Within MACE-MPA-0 (machine-learned potential), Pb₂CdMgO₄ (space group Pm) (remark: without LO-TO splitting) is found to have a highest phonon wavenumber at q = 0 (without LO–TO splitting) of 534 cm-1. As measured, unstrained LiCoO2 (R-3m) has a highest zone-centre phonon of 594 cm⁻¹ (powder, Raman mapping). Within GGA-PBEsol, O2-LiCoO2 (space group P63mc) (-0.75% biaxial strain in the (0001) plane) (remark: without LO-TO splitting) is found to have a highest phonon wavenumber at q = 0 (without LO–TO splitting) of 640 cm-1. SiGe7 (space group Amm2) was studied in GFN1-xTB (tight binding) (remark: without LO-TO splitting), where its highest phonon wavenumber at q = 0 (without LO–TO splitting) equals 310 cm-1. Within SevenNet-0 (machine-learned potential), ZnHgCd₂Se₄ (space group P3m1) (remark: without LO-TO splitting) is found to have a highest phonon wavenumber at q = 0 (without LO–TO splitting) of 194 cm-1. Within GGA-PBE, NiSrOTe (space group Cmcm) (remark: without LO-TO splitting) is found to have a highest phonon wavenumber at q = 0 (without LO–TO splitting) of 501 cm-1. MgHg₂STe₂ (space group Imm2) (+2% uniaxial deformation along [100]) was studied in GGA-PBEsol (remark: without LO-TO splitting), where its highest phonon wavenumber at q = 0 (without LO–TO splitting) equals 314 cm-1. Within LDA, wurtzite CdSe (space group P63mc) (+1.5% shear strain between [11-20] and [1-100]) (remark: without LO-TO splitting) is found to have a highest phonon wavenumber at q = 0 (without LO–TO splitting) of 193 cm-1. Within GFN1-xTB (tight binding), Al₄SbAs₃ (space group P4̄3m) (remark: without LO-TO splitting) is found to have a highest phonon wavenumber at q = 0 (without LO–TO splitting) of 363 cm-1. Within PBE+D3, PbCsClBr₂ (space group P4/mmm) (remark: without LO-TO splitting) is found to have a highest phonon wavenumber at q = 0 (without LO–TO splitting) of 154 cm-1. Within PET-OMat-S (machine-learned potential), MgKSb (space group P4/nmm) (remark: without LO-TO splitting) is found to have a highest phonon wavenumber at q = 0 (without LO–TO splitting) of 257 cm-1. Within SevenNet-0 (machine-learned potential), CrHfN₂ (space group P6̄m2) (remark: without LO-TO splitting) is found to have a highest phonon wavenumber at q = 0 (without LO–TO splitting) of 621 cm-1. LaCsCl₄ (space group R3̄m) (pressure: 4.5 GPa) was studied in SevenNet-0 (machine-learned potential) (remark: without LO-TO splitting), where its highest phonon wavenumber at q = 0 (without LO–TO splitting) equals 248 cm-1.